First-principles data

Within r2SCAN meta-GGA, InGaAl2P4 (P3m1) (remark: without LO-TO splitting) is found to have a highest phonon wavenumber at q = 0 (without LO–TO splitting) of 449 cm-1.
Ag$_3$ZrY$_2$ (No. 164) was studied in DFT (PBEsol) (remark: without LO-TO splitting), where its highest phonon wavenumber at q = 0 (without LO–TO splitting) equals 154 cm-1.
Hg$_2$Mn$_2$MgTe$_5$ (No. 44) (cell parameters taken from MgCd$_2$Hg$_2$Te$_5$) was studied in r2SCAN meta-GGA (remark: without LO-TO splitting), where its highest phonon wavenumber at q = 0 (without LO–TO splitting) equals 257 cm-1.
Within GFN1-xTB (tight binding), ZnGa6SiN8 (P-42m) (remark: without LO-TO splitting) is found to have a highest phonon wavenumber at q = 0 (without LO–TO splitting) of 650 cm-1.
GaAl3SbAs3 (R3m) (-3.6% uniaxial strain along [1-100]) was studied in r2SCAN meta-GGA (remark: without LO-TO splitting), where its highest phonon wavenumber at q = 0 (without LO–TO splitting) equals 375 cm-1.
Within r2SCAN meta-GGA, fluorite-type platinum dialuminide (+1.2% [111] uniaxial strain) (remark: without LO-TO splitting) is found to have a highest phonon wavenumber at q = 0 (without LO–TO splitting) of 295 cm-1.
Within r2SCAN meta-GGA, sodium metaborate (NaBO$_2$) (No. 9) (remark: without LO-TO splitting) is found to have a highest phonon wavenumber at q = 0 (without LO–TO splitting) of 1466 cm-1.
B4CO4 (I-4) (at 2.5 GPa) was studied in DFT (PBEsol) (remark: without LO-TO splitting), where its highest phonon wavenumber at q = 0 (without LO–TO splitting) equals 1171 cm-1.
CaS (R3m) was studied in r2SCAN meta-GGA (remark: without LO-TO splitting), where its highest phonon wavenumber at q = 0 (without LO–TO splitting) equals 293 cm-1. As measured, CaS (Fm-3m) has a highest zone-centre phonon of 229 cm⁻¹ (single crystal, infrared reflection).
Within DFT (PBEsol), LiK$_2$P (No. 160) (remark: without LO-TO splitting) is found to have a highest phonon wavenumber at q = 0 (without LO–TO splitting) of 296 cm-1.
SnRh$_2$Mg$_4$Ge (No. 187) was studied in DFT (PBEsol) (remark: without LO-TO splitting), where its highest phonon wavenumber at q = 0 (without LO–TO splitting) equals 296 cm-1.
Within DFT (PBEsol), NiAu2CuSn2 (Immm) (+2.25% uniaxial strain along [001], other dimensions held) (remark: without LO-TO splitting) is found to have a highest phonon wavenumber at q = 0 (without LO–TO splitting) of 182 cm-1.
PtV$_2$ (No. 69) was studied in PET-MAD-S 1.6 (machine-learned potential) (remark: without LO-TO splitting), where its highest phonon wavenumber at q = 0 (without LO–TO splitting) equals 323 cm-1.
AlB$_2$P$_2$As (No. 119) (ε$_{biax}$ = +3% in the (100) plane) was studied in r2SCAN meta-GGA (remark: without LO-TO splitting), where its highest phonon wavenumber at q = 0 (without LO–TO splitting) equals 671 cm-1.
Within DFT (PBEsol), Zn$_3$HgTe$_4$ (No. 215) (remark: without LO-TO splitting) is found to have a highest phonon wavenumber at q = 0 (without LO–TO splitting) of 178 cm-1.
Within r2SCAN meta-GGA, CdPb3Te4 (Pmm2) (on the lattice of CdHg3Te4) (remark: without LO-TO splitting) is found to have a highest phonon wavenumber at q = 0 (without LO–TO splitting) of 179 cm-1.